Computed values

| Crystal | Space group | Case | observed | Method | Remark | Result |
|---|---|---|---|---|---|---|
| Pt3 Se5 Te1 | Cm | biaxial ε$_∥$ = +1.6%, (010) plane | - | PBE+D3(BJ) | - | density of states N(E) averaged over approximately E$_F$ ± 0.2 eV 0.287 states/eV per atom; E$_{strained}$ − E$_{unstrained}$ 4.274 meV per atom; ⟨σ$_∥$⟩ (tension positive) 2.036 GPa |
| Li2NbSe2 | P-4m2 | +2.4% biaxial strain in the (001) plane, other dimensions held | - | GGA-PBEsol | - | calculated energy band gap 0.00 eV |
| Ga2 In2 Se3 Te1 | P3m1 | biaxial ε$_∥$ = -2.4%, (0001) plane | - | PBE0@PBE | - | calculated energy band gap 2.11 eV |
| 2H-WSe$_2$ | P6$_3$/mmc | - | smallest direct gap = 1.69 eV (0 K, reflectance of the A exciton) | GW (G0W0@LDA) | doubtful | calculated smallest direct gap 2.223 eV |